Simulation summary

1. ZnBe3O4 (space group Amm2), [010] axis strained uniaxially by +1.5%: GW (G0W0 from PBE) calculated smallest direct gap 5.859 eV
2. ordered Mg0.375Zn0.625O (space group Pm), [001] axis strained uniaxially by +2%: HSE06@PBE calculated smallest direct gap 3.354 eV
3. Zn2NaKF6 (space group Fm-3m), [001] axis strained uniaxially by +1.5%: DFT-PBE calculated smallest direct gap 3.368 eV
4. ordered Ge1.5Si1.5N4 (space group C2): LAK calculated smallest direct gap 3.808 eV
5. Hf3Si3N8 (space group P-6): DFT-r2SCAN calculated smallest direct gap 2.797 eV
6. Ti2Y2O5S2 (space group I4/mmm), P = 4 GPa: DFT-HSE06 calculated smallest direct gap 1.952 eV [observed: Ti2Y2O5S2 (Ruddlesden-Popper type layered perovskite, tetragonal, I4/mmm) at ambient pressure: band gap 1.9 eV (powder, UV-vis diffuse reflectance spectroscopy)]
7. ordered In0.75Ga0.25S (space group P3m1): GW (G0W0 from PBE) calculated smallest direct gap 1.522 eV
8. BaPbSn2O6 (space group Amm2), +0.8% biaxial strain in the (001) plane: HSE06@PBE calculated smallest direct gap 2.775 eV
9. chalcopyrite GaAgTe2: HSE06@PBE calculated smallest direct gap 0.907 eV [observed: band gap 1.32 eV (chalcopyrite, direct)]
10. ordered KCl0.5Br0.5 (space group P4/mmm): DFT-PBE calculated smallest direct gap 4.208 eV
11. Na3AsS4 (space group P-43m), lattice fixed to that of Na3TaS4: HSE06@PBE calculated smallest direct gap 3.944 eV
12. AlB3N4 (space group P-6m2): DFT-r2SCAN calculated smallest direct gap 3.569 eV